DFT results

r2SCAN+SOC predicts that the point defect W_V in tetragonal AlCuV (space group No. 129) (substituted fraction x = 1/8) has a ΔE_sub of 0.38 eV.
BEEF-vdW gives the (100) surface of Rb2ZnAsH (space group P21/m) (13.4 Å film) a calculated smallest direct gap of 0.981 eV.
DFT (PBEsol) gives a neutral Mn interstitial in MnAu4Al2 (space group I4/mmm) (28-atom cell, from the pure elements) an E_f of 0.08 eV.
r2SCAN meta-GGA predicts that Zn substituting for Ga in Co7Ga (space group Fm-3m) (1 in 4) has a density of states within about 0.4 eV of the Fermi energy of 0.802 states/eV per atom, a spin polarisation near the Fermi level of -66.53 %, a total spin magnetic moment of the cell of 48.41 μB and a maximum spin magnetic moment on a single atom of 1.942 μB.
r2SCAN meta-GGA predicts that hexagonal Al3Cu2IrY3 (space group No. 189) has a volumetric mass density of 6.374 g/cm^3, an average nearest-neighbor distance of 2.745 angstrom, an a-axis length of 6.979 angstrom, a c-axis lattice parameter of 4.119 angstrom and an average distance from Cu to its 9 nearest neighbors of 2.877 angstrom.
PBEsol+U gives a (11-20)-oriented trigonal ZnCuOS surface (space group No. 156) (slab thickness = 10.0 Å) a vacuum work function of 5.85 eV.
HSEsol predicts that the point defect V_Au^{0} (site 2 of 2) in hexagonal InAu6Mg (space group No. 187) (24 atoms/cell) (remark: doubtful) has a density of states within about 0.4 eV of the Fermi energy of 0.282 states/eV per atom.
r2SCAN meta-GGA predicts that TiAlO3 (space group Pnma) has an E_f of -3.17 eV per atom.
HSE06 hybrid DFT gives tetragonal FeMoTi6 (space group No. 139) a density of states within about 0.4 eV of the Fermi energy of 0.888 states/eV per atom.
r2SCAN meta-GGA gives a (110)-oriented tetragonal AlMg3Sr4 surface (space group No. 123) (slab thickness = 14.3 Å) a surface energy σ of 0.55 J/m².
HISS gives a (100)-oriented orthorhombic GaIn4As2Sb3 surface (space group No. 44) (slab thickness = 8.9 Å) (remark: doubtful: it includes the strain energy of another functional's geometry) a surface energy σ of 0.48 J/m².
r2SCAN+rVV10 predicts that tetragonal CoHgC4N4Se4 (space group No. 82) (remark: doubtful: it relaxed to a cell whose proportions differ from the given one's by over 8%) has a maximum spin magnetic moment on a single atom of 2.472 μB.
HISS gives the point defect Pt_Ni in rhombohedral GaCuNiLa (space group No. 160) (substituted fraction x = 1/8) a density of states within about 0.4 eV of the Fermi energy of 0.509 states/eV per atom.
DFT (PBEsol) predicts that Sn substituting for As in Pt5GaAs (space group P4/mmm) (1 in 4) has a density of states within about 0.4 eV of the Fermi energy of 0.310 states/eV per atom.
DFT-LDA predicts that the point defect Zn_Ni (site 7 of 7) in monoclinic Ni7IrGeSi7 (space group No. 6) (substituted fraction x = 1/14) (remark: doubtful: it includes the strain energy of another functional's geometry) has a ΔE_sub of 1.91 eV.
r2SCAN meta-GGA gives the point defect V_In^{0} in orthorhombic BiIn2RuO8 (space group No. 65) (24 atoms/cell) a density of states within about 0.4 eV of the Fermi energy of 0.223 states/eV per atom, a spin polarisation near the Fermi level of -7.28 %, a total spin magnetic moment of the cell of 0.957 μB and a maximum spin magnetic moment on a single atom of 0.351 μB.
SevenNet-0 (machine-learned potential) gives K10PdPtAg2O4 (space group I4/mmm) an E_f of -0.77 eV per atom.
DFT (PBEsol) gives a neutral Ge interstitial in Ti2Fe3Ge2 (space group R3m) (28-atom cell) a largest host-atom relaxation distance of 2.055 angstrom.
DFT (PBEsol) predicts that tetragonal Ga2CuIr2FeHf2 (space group No. 115) has a density of states within about 0.4 eV of the Fermi energy of 0.471 states/eV per atom, a spin polarisation near the Fermi level of 24.32 % and a maximum spin magnetic moment on a single atom of 0.563 μB.
TPSS predicts that Ti4CSb2P (space group P-3m1) has a density of states within about 0.4 eV of the Fermi energy of 0.624 states/eV per atom.
PBEsol+DMFT gives Mo substituting for Ta in wolframite InTaO4 (space group P2/c) (1 in 4) a max. long-lived d moment (PM state) of 0.859 μB and a maximum equal-time d-shell moment of 1.616 μB.
HSE06 hybrid DFT gives monoclinic Ga2Rh18La3Si10 (space group No. 5) (middle dopant–dopant configuration) (remark: doubtful: it includes the strain energy of another functional's geometry) a pair interaction energy (negative = attractive) of 0.012 eV.
HSE06 hybrid DFT predicts that a (010)-oriented triclinic CsHIF7 surface (space group No. 2) (slab thickness = 15.5 Å) has a calculated smallest direct gap of 6.540 eV.
HISS gives Rb substituting for K in K2HfTaO6 (space group Fm-3m) (1 in 8) a density of states within about 0.4 eV of the Fermi energy of 0.394 states/eV per atom.
In the lab, undoped InS (Pnnm) shows a band gap of 1.9 eV (single crystal, 300 K, optical measurements). SOGGA11 gives the point defect Y_In in orthorhombic InS (space group No. 58) (substituted fraction x = 1/16) a calculated widest gap in the density of states around EF of 1.125 eV and a calculated ε(lowest unoccupied) − ε(highest occupied) of 1.125 eV.
HSE06 hybrid DFT gives stannite-type CdCu2SiTe4 a calculated widest gap in the density of states around EF of 1.316 eV and a calculated ε(lowest unoccupied) − ε(highest occupied) of 1.316 eV.
r2SCAN+SOC predicts that a (010)-oriented orthorhombic GaIrYLa surface (space group No. 38) (slab thickness = 10.4 Å) has a density of states within about 0.2 eV of the Fermi energy of 0.805 states/eV per atom.
SCAN+rVV10 gives a (100)-oriented tetragonal RhCaGeSi2 surface (space group No. 107) (slab thickness = 8.3 Å) a vacuum work function of 4.08 eV.
In the lab, PbSe (Fm-3m) shows a volume of 28.67 Å³/atom (298 K, diffraction). rVV10 predicts that monoclinic PbSe (space group No. 12) has an average volume per atom of 32.5 Å³/atom.
HSE06 hybrid DFT gives rhombohedral AlZn3Sc4 (space group No. 166) a calculated energy gap of 0.00 eV.
DFT (PBEsol) gives the point defect V_Br^{0} (15-fold site) in hexagonal Sr7H12Br2 (space group No. 174) (63 atoms/cell) a total spin magnetic moment of the cell of 1 μB and a maximum spin magnetic moment on a single atom of 0.015 μB.
HSE06 hybrid DFT gives tetragonal NiScMg (space group No. 123) a calculated energy gap of 0.00 eV.